DFT results

Within GFN1-xTB (tight binding), Ag in P6/mmm (remark: without LO-TO splitting) is found to have a highest zone-center phonon of 171 cm-1.

Within GFN1-xTB (tight binding), SnSi₃ in P4̄m2 (remark: without LO-TO splitting) is found to have a highest zone-center phonon of 454 cm-1.

Within PET-OMAD-S (machine-learned potential), ZrAgZnC2 in I-4m2 (-2.4% biaxial strain in the (001) plane, other dimensions held) (remark: without LO-TO splitting) is found to have a highest zone-center phonon of 686 cm-1.

Within MACE-MPA-0 (machine-learned potential), HgZnO₂ in P3m1 (remark: without LO-TO splitting) is found to have a highest zone-center phonon of 519 cm-1.

Within PET-OMat-S (machine-learned potential), wurtzite SiGe ((101̄0) plane strained biaxially by +1.6%) (remark: without LO-TO splitting) is found to have a highest zone-center phonon of 391 cm-1. Experimentally, Si0.5Ge0.5 (diamond-type random alloy, Fd-3m) has a highest zone-centre phonon of 490 cm⁻¹ (film, 300 K, Raman scattering).

Within PBEsol, BaZrO₂Se in P4/mmm (at a pressure of 2.5 GPa) (remark: without LO-TO splitting) is found to have a highest zone-center phonon of 350 cm-1.

Within PET-OMAD-S (machine-learned potential), W5MoN6 in Pmm2 (remark: without LO-TO splitting) is found to have a highest zone-center phonon of 528 cm-1.

Within Vashishta (force field), zincblende InP in F4̄3m (-1% [111] uniaxial strain) (remark: without LO-TO splitting) is found to have a highest zone-center phonon of 325 cm-1. When InP (F-43m) is measured, the highest zone-centre phonon is 304 cm⁻¹ (at room temperature, by Raman scattering, on a single crystal).